Calculated properties

monoclinic WMoP2As2 (Cm) / PET-MAD-S 1.6 (machine-learned potential) / formation energy from the elements: -0.3 eV/atom
BaCaHf2O6 (Fm-3m) / rSCAN (remark: doubtful: it includes the strain energy of another functional's geometry) / formation energy from the elements: -3.7 eV/atom
tetragonal PbSi2N4 (I-42d) / LDA / CBM effective mass: 0.32 m_0
trigonal Sn2GeSe3 (P-3m1), biaxially strained by -0.75% in the (0001) plane / GGA-PBE / cell volume per atom: 26 Å³/atom
A15 Mo3Ga (Pm-3n), uniaxial strain ∥ [001]: -0.75% / PET-OMat-S (machine-learned potential) / strain energy E_s: 0.978 meV/atom / uniaxial tensile stress (negative in compression): -2.729 GPa
trigonal ordered MoS0.25Te1.75 (P3m1) / SCAN (remark: doubtful: it includes the strain energy of another functional's geometry) / formation energy from the elements: -0.3 eV/atom
tetragonal Al5P2As2Sb (I-4m2) / GFN1-xTB (tight binding) (remark: without LO-TO splitting) / ω_max(Γ): 425 cm-1
orthorhombic GaB2N3 (Imm2), biaxially strained by +0.8% in the (001) plane / GGA-PBEsol / lowest zone-center optical phonon frequency (negative if imaginary): 279.2 cm-1 / relative permittivity ε_r (electronic contribution, averaged over directions): 5.243 / long-wavelength refractive index n_∞ averaged over polarisation directions: 2.290
Mg2Zn3O5 (Imm2), -2.25% biaxial strain in the (001) plane / GGA-PBEsol / lattice parameter a: 3.171 angstrom / b: 15.81 angstrom / unit cell dimension c: 4.668 angstrom / ρ_calc: 4.608 g cm⁻³ / average nearest-neighbor distance ⟨d_NN⟩: 1.961 angstrom / shortest Mg–X distance (X in the first shell): 1.956 angstrom
hexagonal La2O3 (P6/mmm), biaxially strained by -2% in the (0001) plane / MACE-MPA-0 (machine-learned potential) / cell volume per atom: 22 Å³/atom [measured: unstrained La2O3 (Ia-3): volume 18.62 Å³/atom (diffraction)]
orthorhombic Na2CrO3 (Fddd) / PBE+U / formation energy from the elements: -2.0 eV/atom
orthorhombic KMnVF6 (Imma) / r²SCAN / maximum local spin moment: 4.610 μB
monoclinic CdIn2Te4 (C2) / LDA / calculated E_g: 0.7 eV [measured: CdIn2Te4 (I-4): band gap 1.15 eV (indirect)]
rhombohedral Cr3MnSi4 (R3) / GGA-PBEsol / lattice parameter a: 6.443 angstrom / unit cell dimension c: 7.825 angstrom / ρ_calc: 5.724 g cm⁻³ / average nearest-neighbor distance ⟨d_NN⟩: 2.293 angstrom
kesterite-type Cu2HgSnSe4, biaxially strained by -2% in the (001) plane / SevenNet-l3i5 (machine-learned potential) / strain energy E_s: 3.124 meV/atom / ⟨σ_∥⟩ (tension positive): -0.991 GPa
rhombohedral ordered In0.5Ga0.5Se (R3m) / SevenNet-0+D3(BJ) (machine-learned potential) / c44: 7.59 GPa